According to revPBE+D3, A15 Nb3Pb (Pm-3n, #223) has a net magnetization of 0.00 μB per atom.
According to MS2, Pb1 Se2 Ta1 (P-6m2, #187) has a net magnetization of 0.00 μB per atom.
According to rVV10, Ca2 Fe2 O5 (Pnma, #62) (remark: in its own antiferromagnetic order) has a net magnetization of 0.00 μB per atom.
At the HSEsol level, Fe1 O3 Tb1 (Pnma, #62) (remark: in its own antiferromagnetic order; 4f moments left out) shows a net magnetization of 0.00 μB per atom.
At the optB88-vdW level, Mn1 Ni1 (P4/mmm, #123) (remark: in its own antiferromagnetic order) shows a net magnetization of 0.00 μB per atom.
At the BEEF-vdW level, Heusler Ni2TiAl shows a net magnetization of 0.00 μB per atom.
At the revPBE level, rock-salt VO (Fm-3m, #225) (remark: in its own antiferromagnetic order) shows a net magnetization of 0.00 μB per atom.
According to DFT (LDA), Cd1 Cu1 O6 Se2 (P21/c, #14) (remark: in its own antiferromagnetic order) has a net magnetization of 0.00 μB per atom.
According to r²SCAN0, Sr (Fm-3m, #225) has a net magnetization of 0.16 μB per atom.
At the BEEF-vdW level, Ce1 Na1 P2 Se6 (P21/c, #14) shows a net magnetization of 0.10 μB per atom.
According to vdW-DF-cx, B2 FeAl has a net magnetization of 0.34 μB per atom.
According to r²SCAN+D4, Au2 Hf1 (I4/mmm, #139) has a net magnetization of 0.06 μB per atom.
According to r²SCAN+rVV10, cubic Laves phase LaRh2 has a net magnetization of 0.00 μB per atom.
At the vdW-DF2 level, Ni2MnIn (Fm-3m) shows a net magnetization of 1.05 μB per atom. Experiment gives it a saturation moment per atom of 1.1 μB.
According to r²SCANh, Eu1 Pd2 Si2 (I4/mmm, #139) (remark: in its own antiferromagnetic order) has a net magnetization of 0.00 μB per atom.
At the PBE0 level, inverse spinel CoFe2O4 (Imma, #74) shows a net magnetization of 0.43 μB per atom. As measured, CoFe2O4 (spinel, Fd-3m) has a saturation moment per atom of 0.529 μB (0 K).
According to HSEsol, linnaeite (Co3S4) (remark: in its own antiferromagnetic order) has a net magnetization of 0.00 μB per atom.
According to vdW-DF-cx, Heusler Ni2TiGa (Fm-3m) has a net magnetization of 0.00 μB per atom.
According to r²SCANh, tetragonal Fe2B has a net magnetization of 1.64 μB per atom. When it is measured, the saturation moment per atom is 1.27 μB (extrapolated to 0 K).
According to r²SCAN0, cubic EuTiO3 (remark: in its own antiferromagnetic order) has a net magnetization of 0.00 μB per atom. Experiment gives EuTiO3 (perovskite, slightly tetragonal at low temperature, I4/mcm) a saturation moment per atom of 1.346 μB (powder, SQUID magnetometry).
At the LAK level, CdCr2Se4 spinel shows a net magnetization of 0.86 μB per atom. In the lab, it shows a saturation moment per atom of 0.854 μB (spinel).
At the OFR2 level, Heusler Ni2VSn (Fm-3m, #225) (remark: in its own antiferromagnetic order) shows a net magnetization of 0.00 μB per atom.
According to revPBE+D3, MnPd (Pm-3m) (remark: in its own antiferromagnetic order) has a net magnetization of 0.00 μB per atom.
At the BLYP level, Ag1 Cs2 F4 (Cmce, #64) shows a net magnetization of 0.14 μB per atom. In the lab, Ag1 Cs2 F4 (Cmce) shows a saturation moment per atom of 0.1286 μB (saturation magnetization).
According to rev-vdW-DF2, Gd1 Pd3 (Pm-3m, #221) (remark: in its own antiferromagnetic order) has a net magnetization of 0.00 μB per atom. In the lab, it shows a saturation moment per atom of 1.75 μB (cubic AuCu3 type, 1.8 K, isothermal magnetisation).
According to r²SCAN+D3, CeN (Fm-3m) has a net magnetization of 0.34 μB per atom.
According to r²SCAN+U, CePO4 (P21/c) has a net magnetization of 0.17 μB per atom.
At the B3LYP level, Fe2SiO4 olivine (remark: in its own antiferromagnetic order) shows a net magnetization of 0.00 μB per atom.
According to r²SCAN+rVV10, tetragonal Mo5Si3 (I4/mcm, #140) has a net magnetization of 0.00 μB per atom.
According to AM05, A15 Nb3Ge has a net magnetization of 0.00 μB per atom.
At the HSE06+D3 level, corundum-type V2O3 (R-3c, #167) (remark: in its own antiferromagnetic order) shows a net magnetization of 0.00 μB per atom.
According to DFT (LDA), Fe1 Ge3 K2 Se8 (P21, #4) (remark: in its own antiferromagnetic order) has a net magnetization of 0.00 μB per atom.